Computed values

When the (321) face of Sc4Ru7Ge6 (Im-3m, cubic) is calculated with LDA, the surface energy is 2.08 J/m2.

When Ba2SrWO6 (Fm-3m) is calculated with r²SCAN, the volume is 16.0 Å³/atom.

When V5B6 (Cmmm, orthorhombic) is calculated with r2SCAN, Reuss's bound at 300 K, the Reuss bulk modulus at 300 K by r2SCAN is 278.1 GPa.

We ran HSE06 on Ca2TiSnSi2O10 (P-1) and found that its calculated band gap is 5.08 eV.

When AcSb (Fm-3m, cubic) is calculated with r2SCAN+rVV10, the density is 7.46 g/cm³, the energy above competing phases is -331 meV/atom and the cohesive energy is 4.82 eV/atom.

We ran r2SCAN+U on Pb2MnReO6 (I4mm, tetragonal) and found that its magnetic moment is 0.00 μB/atom.

We ran HSE06 on Ga4GeSb2Se (I-42m, tetragonal) and found that its calculated least direct gap is 0.66 eV and its calculated band gap with spin-orbit coupling is 0.46 eV.

We ran r²SCAN on Sc2CuSi2 (C2/m, monoclinic) and found that its shear modulus is 75 GPa and its Young's modulus is 184 GPa.

We ran PBEsol+DMFT at 600 K with a fixed double counting on Ti3ZnN (Pm-3m) (double counting: fixed, bands: pbesol, kelvin: 600) and found that its magnetic ions' share of the states at the poorer edge of the gap by DMFT, taken as 0 if there is no gap or a wide band sets it is 0.00 %.

When Zr5Sn3Si (P6_3/mcm, hexagonal) is calculated with r²SCAN, the formation energy is -0.77 eV/atom.

When the (21-30) face of CaCu5-type YNi5 is calculated with r²SCAN, the surface energy is 2.20 J/m2.

When the (10-11) surface of LaHf3N4 (P63/mmc) is calculated with r²SCAN, the surface energy is 1.91 J/m2.

We ran r²SCAN on α-CsSb (P2_12_12_1, orthorhombic) and found that its bulk modulus is 12 GPa.

When the (111) face of Ti2AlSi3 (Amm2, orthorhombic) is calculated with r²SCAN, the surface energy is 1.84 J/m2.

We ran r²SCAN on Sr4Zn3Si (Pmm2, orthorhombic) and found that its magnetic moment is 0.00 μB/atom.

We ran derived from the RPA on the spins' coupling (on r2SCAN+U's orbitals) on Na2CrF4 (P2_1/c, monoclinic) (remark: too small to rank the orders) and found that its lead of the best antiparallel order over parallel spins by the RPA is 0.0 meV per magnetic atom.

When orthorhombic Sr2Si (Pnma, orthorhombic) is calculated with r²SCAN, the volume is 33.4 Å³/atom. Experimentally, it has a volume of 33.35 Å³/atom (diffraction).

When Ti5Hg2C3 (R-3m, rhombohedral) is calculated with r²SCAN, the magnetic moment is 0.00 μB/atom.

When ZrSbSe (Immm, orthorhombic) is calculated with HSE06+D3, the formation energy is -1.17 eV/atom.

We ran HSE06 on ahrensite (Fe2SiO4) and found that its largest atomic moment is 3.50 μB, its magnetisation is 0.00 T and its lead of parallel spins over the best other order is -6 meV per magnetic atom. As measured, Fe2SiO4 (olivine, Pnma) has an ordered moment of 3.9 μB (for Fe, Fe II site, neutron diffraction).

When the (001) surface of CaTi3Bi4 (Fmmm) is calculated with r²SCAN, the work function is 3.33 eV.

We ran r²SCAN on AgAl5S8 (F-43m, cubic) and found that its magnetic moment is 0.00 μB/atom.

We ran r²SCAN on NaYMo2O8 (I-4, tetragonal) and found that its magnetic moment is 0.00 μB/atom.

When the (112) face of BaCu5As3 (Cmcm, orthorhombic) is calculated with r²SCAN, the work function is 4.22 eV.